According to GGA-PBEsol, LiPbNO (R3m, #160) (remark: doubtful: the gap is so narrow that the bands may be crossed or inverted) has a calculated minimum direct energy gap of 0.080 eV.
At the r²SCAN level, Mg3CdCu2 (P4/mmm) shows an E_f of -0.08 eV per atom.
According to r²SCAN, Cd4Hg2SSe5 (P3m1) has a lattice parameter along the a axis of 4.320 angstrom, a lattice constant c of 21.16 angstrom, a density of 6.204 g/cc and a mean nearest-neighbour (NN) spacing of 2.636 angstrom.
At the r²SCAN level, BaNiSi (P4/nmm, #129) shows a lattice parameter along the a axis of 4.047 angstrom, a lattice constant c of 9.964 angstrom, a density of 4.560 g/cc, a mean nearest-neighbour (NN) spacing of 2.638 angstrom and an average distance between Ba and its 13 nearest neighbours of 3.640 angstrom.
According to HSE06, PbZn4SSe4 (R3m, #160) has an E_f of -0.75 eV per atom.
At the vdW-DF-cx level, Hf2Ti2GeSi (P4mm, #99) shows a mean atomic volume of 17.1 Å3/atom.
At the GGA-PBEsol level, WTaSi2 (P-6m2, #187) (on the lattice of WMoSi2) shows a density of states within about 0.2 eV of the Fermi energy of 0.524 states/eV per atom, a mean Fermi velocity ⟨vF⟩ of 4.759 10⁵ m/s, a directionally averaged bare plasma frequency of 5.087 eV, a Drude ħω_p (ab-plane component) of 4.909 eV, a Drude ħω_p (c-axis component) of 5.427 eV and a direction-averaged ρλ of 10.23 10⁻¹⁶ Ω m².
At the HSE06 level, SrMgAg5 (I-4m2, #119) (-1.5% uniaxial strain along [001]) shows a calculated band gap of 0.00 eV.
At the r2SCAN-L level, Al2Si2O7 (C2/m, #12) shows an electron effective mass m* of 0.43 m0.
At the GGA-PBEsol level, In3BNSb3 (R3m, #160) shows a density of states within about 0.2 eV of the Fermi energy of 0.333 states/eV per atom.
According to LDA, Ca3MgCu2 (P4/mmm, #123) (+1% biaxial strain in the (100) plane) has a calculated band gap of 0.00 eV.
At the PET-OMat-S (machine-learned potential) level, ordered Cd0.6Hg0.4Se (R3m, #160) (-0.5% biaxial strain in the (10-10) plane) shows a mean atomic volume of 30.1 Å3/atom.
At the TASK level, Cu2InAlSe4 (I-42m, #121) shows an electron effective mass m* of 0.16 m0.
According to HSE06@PBE, defect chalcopyrite zinc aluminum selenide has a calculated band gap of 3.22 eV. Measurements on ZnAl2Se4 (I-4) find a band gap of 3.52 eV (13 K, optical energy gap).
According to PET-OMat-S (machine-learned potential), Ni2C (I4/mcm, #140) (remark: without LO-TO splitting) has a highest phonon wavenumber at q = 0 (without LO–TO splitting) of 340 cm-1.
At the r2SCAN+rVV10 level, In2Ga2P3As (Cmm2, #35) (on the lattice of In2Ga2P3Sb) shows a calculated band gap of 0.70 eV.